First-principles data

At the r2SCAN level, Pt₂Ca₄Sr in P2₁/m shows an average volume per atom of 30 Å³ per atom.
At the r2SCAN level, AgInS₂O₈ in R-3 shows an average volume per atom of 12 Å³ per atom.
At the r2SCAN+U level, LiLa2CrO6 in P-1 shows an average volume per atom of 14 Å³ per atom.
At the r2SCAN level, Ga₇Pd₁₂Sr₂ in P-6 shows an average volume per atom of 17 Å³ per atom.
At the r2SCAN level, Ca3(BO3)2 in Pnnm shows an average volume per atom of 12 Å³ per atom. Experimentally, Ca3(BO3)2 (R-3c) has a volume of 11.60 Å³/atom (diffraction).
According to r2SCAN+rVV10, Ba6As2PTe in P21/c has an average volume per atom of 42 Å³ per atom.
According to r2SCAN, Cu2O(PO4) in Pnnm has an average volume per atom of 12 Å³ per atom.
According to r2SCAN, NaLi2RuF6 in R3 has an average volume per atom of 11 Å³ per atom.
At the r2SCAN+U level, Ag5Cu3HP4O16 in C2/c shows an average volume per atom of 12 Å³ per atom. Experimentally, it has a volume of 11.91 Å³/atom (293 K, diffraction).
According to r2SCAN, MgRu6As4 in P-6m2 has an average volume per atom of 15 Å³ per atom.
According to r2SCAN, CrNa₃N₃ in Cmc2₁ has an average volume per atom of 14 Å³ per atom.
At the r2SCAN+U level, CaNiTiP₃O₁₂ in R3c shows an average volume per atom of 13 Å³ per atom.